Calculated properties

Within r2SCAN, In3AlSb2As2 (space group R3m, rhombohedral) (biaxially strained by +1.2% in the (0001) plane) is found to have a mean atomic volume of 31 Å^3/atom.

When unstrained AuCu (P4/mmm) is measured, the volume is 14.39 Å³/atom (diffraction). L10 AuCu (space group P4/mmm, tetragonal) (uniaxial strain ε = +2% along [100]) was studied in r²SCAN+SOC, where its mean atomic volume equals 14 Å^3/atom.

When HfPt3 (P63/mmc) is measured, the volume is 15.83 Å³/atom (diffraction). L12 HfPt3 (space group Pm-3m, cubic) was studied in r2SCAN, where its mean atomic volume equals 16 Å^3/atom.

Experimentally, AlRu (Pm-3m) has a volume of 13.39 Å³/atom (diffraction). AlRu (space group P4/mmm, tetragonal) was studied in LDA, where its mean atomic volume equals 13 Å^3/atom.

Within PBEsol, BaMgAl (space group I4/mmm, tetragonal) (uniaxial strain ε = -1% along [110]) is found to have a mean atomic volume of 31 Å^3/atom.

In experiments on unstrained VPt (P4/mmm), the volume is 14.08 Å³/atom (diffraction). Within WC, L10 VPt (biaxially strained by -1% in the (001) plane) is found to have a mean atomic volume of 14 Å^3/atom.

Y2GeC (space group R-3m, rhombohedral) was studied in r2SCAN, where its mean atomic volume equals 21 Å^3/atom.

Experimentally, NiGe (Pnma) has a volume of 13.40 Å³/atom (diffraction). Within HSE06, orthorhombic nickel germanide (space group Pnma, orthorhombic) is found to have a mean atomic volume of 13 Å^3/atom.